[r2SCAN+D3(BJ)] Mo3PtS7Te in No. 156: density = 6.048 g/cm³, mean distance to the nearest neighbour = 2.437 Å, lattice constant a = 3.259 Å, lattice constant c = 24.93 Å, mean distance from the Pt site to its 6 nearest neighbours = 2.414 Å
[r2SCAN] InTaO4 in I41/a: density = 8.696 g/cm³, mean distance to the nearest neighbour = 1.940 Å, lattice constant a = 5.052 Å, lattice constant c = 10.77 Å, mean distance from the In site to its 8 nearest neighbours = 2.283 Å
[r2SCAN] cubic antiperovskite K3OBr: density = 2.522 g/cm³, mean distance to the nearest neighbour = 2.814 Å, lattice constant a = 5.197 Å, mean distance from the K site to its 2 nearest neighbours = 2.598 Å
[r2SCAN] Rh5Al in No. 123: density = 11.01 g/cm³, mean distance to the nearest neighbour = 2.618 Å, lattice constant a = 2.740 Å, lattice constant c = 10.88 Å, mean distance from the Rh site to its 12 nearest neighbours = 2.696 Å
[r2SCAN] In2B2N2SbAs in Cm: density = 6.133 g/cm³, mean distance to the nearest neighbour = 1.867 Å, lattice constant a = 13.39 Å, lattice constant b = 3.526 Å, lattice constant c = 6.131 Å, β of the conventional cell = 117.1 °
[r2SCAN] Zn2Hg2SSe3 in No. 156: density = 6.616 g/cm³, mean distance to the nearest neighbour = 2.466 Å, lattice constant a = 4.122 Å, lattice constant c = 13.66 Å, mean distance from the Zn site to its 4 nearest neighbours = 2.470 Å
[HSE06] BaSrTiSeS3 in P21: density = 3.743 g/cm³, mean distance to the nearest neighbour = 2.501 Å, lattice constant a = 6.913 Å, lattice constant c = 8.716 Å, β of the conventional cell = 108.2 °, mean distance from S to its nearest neighbour = 2.239 Å
[r2SCAN] NaInH4 in No. 63: density = 2.627 g/cm³, mean distance to the nearest neighbour = 1.849 Å, lattice constant a = 7.322 Å, lattice constant b = 6.772 Å, lattice constant c = 7.232 Å, mean distance from the In site to its 4 nearest neighbours = 1.768 Å
[PBEsol] TiGeTe in P4/nmm: density = 7.316 g/cm³, mean distance to the nearest neighbour = 2.738 Å, lattice constant a = 3.731 Å, lattice constant c = 8.090 Å, mean distance from the Ti site to its 9 nearest neighbours = 2.816 Å
[r2SCAN] HfTa2TiN2 in No. 6: density = 12.69 g/cm³, mean distance to the nearest neighbour = 2.139 Å, lattice constant a = 4.894 Å, lattice constant b = 3.026 Å, lattice constant c = 5.449 Å, β of the conventional cell = 91.07 °
[r2SCAN] L12 Fe3Ge, (001) in-plane biaxial strain of -0.8%: density = 8.145 g/cm³, mean distance to the nearest neighbour = 2.571 Å, shortest distance from Fe to its first shell of neighbours = 2.571 Å, longest distance from Fe to its first shell of neighbours = 2.595 Å, strain normal to the (001) plane = 0.995 %
[r2SCAN] Ba3MgZn2Cu6 in No. 12: density = 5.679 g/cm³, mean distance to the nearest neighbour = 2.669 Å, lattice constant a = 7.594 Å, lattice constant b = 13.15 Å, lattice constant c = 6.090 Å, β of the conventional cell = 114.3 °
[r2SCAN] CoRh2In in No. 225: density = 10.74 g/cm³, mean distance to the nearest neighbour = 2.671 Å, lattice constant a = 6.168 Å, mean distance from the Co site to its 8 nearest neighbours = 2.671 Å
[r2SCAN] TiRuCu4 in No. 216: density = 8.949 g/cm³, mean distance to the nearest neighbour = 2.499 Å, lattice constant a = 6.688 Å, mean distance from the Ru site to its 16 nearest neighbours = 2.804 Å
[r2SCAN] Ge4C in C2/m: density = 5.580 g/cm³, mean distance to the nearest neighbour = 2.108 Å, lattice constant a = 19.21 Å, lattice constant b = 3.687 Å, lattice constant c = 5.277 Å, β of the conventional cell = 105.5 °
[PBEsol] Ti2RhPtGe2 in P-6m2: density = 10.15 g/cm³, mean distance to the nearest neighbour = 2.549 Å, lattice constant a = 4.325 Å, lattice constant c = 5.444 Å, mean distance from the Ge site to its 11 nearest neighbours = 2.727 Å
[r2SCAN] LiAu2Si in No. 225: density = 11.79 g/cm³, mean distance to the nearest neighbour = 2.697 Å, lattice constant a = 6.229 Å, mean distance from the Au site to its 8 nearest neighbours = 2.697 Å
[r2SCAN] Ba2Pd2TeSe in No. 12: density = 6.972 g/cm³, mean distance to the nearest neighbour = 2.891 Å, lattice constant a = 19.52 Å, lattice constant b = 4.627 Å, lattice constant c = 8.026 Å, β of the conventional cell = 114.2 °
[r2SCAN] Na4AuBr2Cl in P2/m: density = 3.954 g/cm³, mean distance to the nearest neighbour = 2.913 Å, lattice constant a = 7.193 Å, lattice constant b = 4.128 Å, lattice constant c = 7.258 Å, β of the conventional cell = 109.3 °
[r2SCAN] BePd2 in No. 139: density = 9.925 g/cm³, mean distance to the nearest neighbour = 2.403 Å, lattice constant a = 2.752 Å, lattice constant c = 9.801 Å, mean distance from the Pd site to its 4 nearest neighbours = 2.403 Å; vs experimental value: a = 2.75, c = 9.715 Å (295 K, powder X-ray diffraction)
[HSE06] Au2CdGeS3Se in No. 8: density = 6.476 g/cm³, mean distance to the nearest neighbour = 2.324 Å, lattice constant a = 8.220 Å, lattice constant b = 7.952 Å, lattice constant c = 7.126 Å, β of the conventional cell = 123.9 °
[r2SCAN] SrHg3Ga in I4mm: density = 9.922 g/cm³, mean distance to the nearest neighbour = 2.832 Å, lattice constant a = 4.719 Å, lattice constant c = 11.41 Å, mean distance from the Hg site to its first shell of neighbours = 2.849 Å
[r2SCAN] LaPdNiZn in No. 160: density = 7.953 g/cm³, mean distance to the nearest neighbour = 2.622 Å, lattice constant a = 4.285 Å, lattice constant c = 14.55 Å, mean distance from the Ni site to its 10 nearest neighbours = 2.789 Å
[r2SCAN+rVV10] Zr2GeS5Te in No. 8: density = 4.051 g/cm³, mean distance to the nearest neighbour = 2.378 Å, lattice constant a = 6.375 Å, lattice constant b = 11.31 Å, lattice constant c = 6.193 Å, β of the conventional cell = 94.62 °